## TiAu₄ (I4/m, #87), ε_biax = +0.8% in the (110) plane
EAM (force field) results
remark: without LO-TO splitting
highest Γ-point phonon frequency: 189 cm^-1

## Cu₂Ge (Fm-3m, #225)
r2SCAN results
remark: without LO-TO splitting
highest Γ-point phonon frequency: 225 cm^-1

## BaCuZn2 (R-3m)
PET-OMAD-S (machine-learned potential) results
remark: without LO-TO splitting
highest Γ-point phonon frequency: 197 cm^-1

## CsRbSn₂O₃ (R-3m, #166), -2.4% biaxial (10-10) strain at constant perpendicular cell length
PBEsol results
remark: without LO-TO splitting
highest Γ-point phonon frequency: 690 cm^-1

## SrLaAg₂Bi₂ (P-3m1, #164)
PET-MAD-S 1.6 (machine-learned potential) results
remark: without LO-TO splitting
highest Γ-point phonon frequency: 134 cm^-1

## CdAlSiN₃ (P2₁, #4), ε_biax = -1.5% in the (100) plane
r2SCAN results
remark: without LO-TO splitting
highest Γ-point phonon frequency: 929 cm^-1

## BaAu₂O₄ (I4₁/a, #88)
r2SCAN results
remark: without LO-TO splitting
highest Γ-point phonon frequency: 625 cm^-1

## YPdP (P63/mmc), +1% biaxial strain in the (0001) plane
r2SCAN results
remark: without LO-TO splitting
highest Γ-point phonon frequency: 296 cm^-1

## Zr₃GeO₈ (C2/m, #12)
PBEsol results
remark: without LO-TO splitting
highest Γ-point phonon frequency: 773 cm^-1

## Ta₅Ni₂ (I4/mmm, #139), using the Ta₅Pd₂ cell parameters
PBEsol results
remark: without LO-TO splitting
highest Γ-point phonon frequency: 190 cm^-1

## CsIn₂ClBr₂ (I4/mmm, #139)
PBEsol results
remark: without LO-TO splitting
highest Γ-point phonon frequency: 135 cm^-1

## half-Heusler ZrNiGe (F-43m, #216), ε_biax = +3% in the (001) plane
PBEsol results
remark: without LO-TO splitting
highest Γ-point phonon frequency: 245 cm^-1

## LiSc₂TaO₆ (P2₁/c, #14)
MACE-MPA-0 (machine-learned potential) results
remark: without LO-TO splitting
highest Γ-point phonon frequency: 749 cm^-1

## ScZr₂MgN (P4/mmm, #123), ε_biax = +0.8% in the (001) plane
r2SCAN results
remark: without LO-TO splitting
highest Γ-point phonon frequency: 522 cm^-1

## Rb2AuCl (Cmcm)
HSE06 results
remark: without LO-TO splitting
highest Γ-point phonon frequency: 143 cm^-1

## SrCr₂C₂ (I4/mmm, #139)
r2SCAN results
remark: without LO-TO splitting
highest Γ-point phonon frequency: 571 cm^-1

## BaSrAuP (F-43m, #216)
HSE06 results
remark: without LO-TO splitting
highest Γ-point phonon frequency: 141 cm^-1

## BaCa2Br6 (P-31m), -1.2% uniaxial strain along [0001]
PBEsol results
remark: without LO-TO splitting
highest Γ-point phonon frequency: 209 cm^-1

## NiCo₂Ga₃ (P4/mmm, #123)
r2SCAN results
remark: without LO-TO splitting
highest Γ-point phonon frequency: 252 cm^-1

## TiPtS₂Te₂ (P3m1, #156), using the SnPtS₂Te₂ cell parameters
rVV10 results
remark: without LO-TO splitting
highest Γ-point phonon frequency: 233 cm^-1

## delafossite AgAlO2 (R-3m), at 3 GPa
PET-OMAD-S (machine-learned potential) results
remark: without LO-TO splitting
highest Γ-point phonon frequency: 699 cm^-1
experiment: AgAlO2 (3-layer polytype, R-3m) at ambient pressure: highest zone-centre phonon = 711 cm⁻¹ (powder, Raman)

## delafossite LaCuO2 (R-3m), +2.4% biaxial strain in the (0001) plane, other dimensions held
PBEsol+U results
remark: without LO-TO splitting
highest Γ-point phonon frequency: 612 cm^-1
experiment: unstrained LaCuO2 (3-layer polytype, R-3m): highest zone-centre phonon = 652 cm⁻¹ (powder, Raman)

## Co₂In₂Ge (P-3m1, #164)
HSE06 results
remark: without LO-TO splitting
highest Γ-point phonon frequency: 240 cm^-1

## Sn2TiTe6 (C2/m)
r2SCAN+rVV10 results
remark: without LO-TO splitting
highest Γ-point phonon frequency: 229 cm^-1